First-principles data

At the r2SCAN+D3(BJ) level, niobium selenide (Nb₂Se) [P4/nmm] shows a density of states within about 0.4 eV of the Fermi level of 0.540 states/eV per atom.
According to DFT (r2SCAN), Ca₂Au₂AsP [Cm] has a density of states within about 0.4 eV of the Fermi level of 0.208 states/eV per atom, a highest zone-centre vibration of the computed cell of 338.3 cm⁻¹ and an energy of mixing from CaAuAs and CaAuP in the P-6m2 structure of -0.618 meV/atom.
According to r2SCAN+SOC, HfScAu8Zn2 [P-1] has a density of states within about 0.4 eV of the Fermi level of 0.328 states/eV per atom.
According to TPSS, V2W [P-3m1] has a density of states within about 0.4 eV of the Fermi level of 1.168 states/eV per atom.
According to DFT (LDA), PtPd₂ intermetallic [P3̄m1] has a density of states within about 0.4 eV of the Fermi level of 1.672 states/eV per atom.
According to SG4, nickel rhodium silicide (NiRhSi₄) [P4/mmm] (remark: doubtful) has a density of states within about 0.4 eV of the Fermi level of 0.238 states/eV per atom.
At the DFT (PBEsol) level, VMoNi₁₀ intermetallic [P1̄] shows a density of states within about 0.4 eV of the Fermi level of 1.062 states/eV per atom, a shear modulus (Hill average) of 104.5 GPa, a Young's modulus (Hill average) of 274.1 GPa, a highest zone-centre vibration of the computed cell of 293.9 cm⁻¹, an energy of mixing from VNi5 and MoNi5 in the C2/m structure of 0.445 meV/atom and a Poisson's ratio (Hill average) of 0.312.
According to optB86b-vdW, tin molybdenum oxide (SnMoO₄) [I4₁md] (remark: not the ground state) has a density of states within about 0.4 eV of the Fermi level of 0.267 states/eV per atom, a spin polarisation near the Fermi level of 39.52 % and a largest spin moment on one atom of 1.692 μB.
At the BLYP level, magnesium tantalum boride (MgTa₃B₈) [P6/mmm] shows a density of states within about 0.4 eV of the Fermi level of 0.291 states/eV per atom.
At the r2SCAN+D3(BJ) level, Pt₃STe₃Se₂ [R3] shows a density of states within about 0.4 eV of the Fermi level of 0.294 states/eV per atom and a highest zone-centre vibration of the computed cell of 255.3 cm⁻¹.
At the rVV10 level, TiSn₃S₆Te₂ [P3m1] (uniaxial strain ∥ [112̄0]: -4.5%) shows a density of states within about 0.4 eV of the Fermi level of 0.348 states/eV per atom, an energy relative to the unstrained cell of 10.18 meV/atom and a uniaxial stress, positive in tension of -3.006 GPa.
At the PBEsol+SOC level, Ta2AlCo5 [C222] shows a density of states within about 0.4 eV of the Fermi level of 1.050 states/eV per atom, a largest spin moment on one atom of 0.930 μB and a largest orbital moment on one atom, in size of 0.063 μB.
According to r2SCAN+D3(BJ)-ATM, hexagonal Laves phase Be₂V has a density of states within about 0.4 eV of the Fermi level of 0.733 states/eV per atom.
According to hybrid DFT (HSE06), manganese mononitride [I4/mmm] has a density of states within about 0.4 eV of the Fermi level of 0.205 states/eV per atom and a largest spin moment on one atom of 3.744 μB. Experimentally, MnN (theta-MnN, tetragonally distorted NaCl type, I4/mmm) has an ordered moment of 3.3 μB (for Mn, 300 K, neutron powder diffraction).
At the DFT (LDA) level, BaCa₄Zn intermetallic [P4/mmm] shows a density of states within about 0.4 eV of the Fermi level of 1.213 states/eV per atom.
At the rVV10 level, CdMgSn intermetallic [P4/nmm] shows a density of states within about 0.4 eV of the Fermi level of 0.404 states/eV per atom and a highest zone-centre vibration of the computed cell of 215.8 cm⁻¹.